Simulation summary

Within GGA-PBEsol, CrV2MoO6 (R3, #146) (-0.8% isotropic strain within the (0001) plane) is found to have an electronic density of states near the Fermi level (within about 0.2 eV) of 0.584 states/eV per atom, a spin polarization P close to the Fermi level of -11.97 %, a maximum atom-resolved spin moment of 2.019 Bohr magnetons, a strain energy per atom of 1.094 meV atom⁻¹ and an average of the two in-plane principal stresses (tension taken as positive) of -2.199 GPa.
As measured, BaGe6 (Cmcm) has a volume of 22.73 Å³/atom (293 K, diffraction). BaGe6 (Cmcm, #63) was studied in r²SCAN, where its cell volume per atom equals 24.0 Å3/atom.
FePd3Pt5 (Imm2, #44) (ferromagnetic) was studied in optB86b-vdW (remark: doubtful: it includes the strain energy of another functional's geometry), where its enthalpy of formation equals -0.11 eV/atom.
Hf3Pb (Cmcm, #63) was studied in SevenNet-0 (machine-learned potential) (remark: doubtful), where its lowest optical phonon frequency at Γ (imaginary shown as negative) equals 41.93 cm-1.
Within r²SCAN+SOC, Nb3Zr3VBi2 (P-62m, #189) is found to have an enthalpy of formation of -0.14 eV/atom.
Ta5V3N8 (Amm2, #38) was studied in GGA-PBEsol, where its electronic density of states near the Fermi level (within about 0.4 eV) equals 0.285 states/eV per atom, its G_VRH equals 222.2 GPa, its aggregate Young's modulus Y (VRH) equals 551.3 GPa, its VRH Poisson's ratio equals 0.240, its longitudinal sound speed in the polycrystalline material equals 7.220 km s⁻¹ and its polycrystalline transverse sound velocity equals 4.221 km s⁻¹.
CaIn2BaCl6 (R3, #146) was studied in DFT-LDA (remark: doubtful: it includes the strain energy of another functional's geometry), where its enthalpy of formation equals -1.87 eV/atom.
Ba4Rh2AuZn (P-6m2, #187) was studied in GGA-PBEsol, where its calculated band gap Eg equals 0.00 eV.
RhNi3Cu4 (I4/mmm, #139) (at 15 GPa) was studied in r²SCAN, where its electronic density of states near the Fermi level (within about 0.2 eV) equals 1.115 states/eV per atom, its spin polarization P close to the Fermi level equals -67.32 % and its maximum atom-resolved spin moment equals 0.634 Bohr magnetons.
Within HSE06+BSE, C6H4F4Br2N2 (P-1) is found to have a ground-state direct-exciton binding energy of 3.259 eV and an excitation energy of the lowest-lying bright excitonic state of 3.662 eV.
Within PET-OMAD-S (machine-learned potential), Ti2BAs (Cmcm, #63) is found to have a cell volume per atom of 13.3 Å3/atom.
Within DFT-LDA, CClN (Pmmn, #59) (at 1.5 GPa) (remark: doubtful) is found to have a direction-averaged hole mass mh (harmonic mean) of 2.022 mₑ.
Within GGA-PBEsol, ZrMoWN3 (Imm2, #44) is found to have a cell volume per atom of 11.0 Å3/atom.
CsBrF2 (R-3m) was studied in GGA-PBEsol, where its low-frequency dielectric constant equals 5.6.
Within HSE, Fr2AsOF5 (I4mm, #107) (at 3 GPa) is found to have a unit-cell parameter a of 6.164 Å, a unit cell dimension c of 9.348 Å, a calculated density of 5.908 g cm⁻³, a mean nearest-neighbor separation of 2.060 Å, a shortest bond length from As to its first coordination sphere of 1.649 Å and a maximum first-shell bond length around arsenic of 1.802 Å.
Ga3Al2P4As (R3m, #160) was studied in GGA-PBEsol, where its CBM effective mass equals 0.35 mₑ.